Computed values

Compound; Space group; System; Functional; Remark; Result; measured
stannite Cu2HgSnSe4; -; uniaxial strain ε = +1.5% along [001]; r2SCAN0; -; computed band gap Eg 1.1 eV; unstrained Cu2HgSnSe4 (stannite, I-42m): band gap = 0.17 eV (300 K, direct)
Li4CaCdGe2; R-3m; -; r2SCAN+rVV10; doubtful: it includes the strain energy of another functional's geometry; formation energy from the elements -0.3 eV/atom; -
TaVO5; Cmmm; on the lattice of TaNbO5; GGA-PBEsol; -; DOS within ~0.4 eV of EF 0.198 states/eV per atom; -
HfSiO4; P-4m2, No. 115; -; MACE-MPA-0 (machine-learned potential); -; volume per atom 11 Å3/atom; HfSiO4 (I41/amd): volume = 10.73 Å³/atom (diffraction)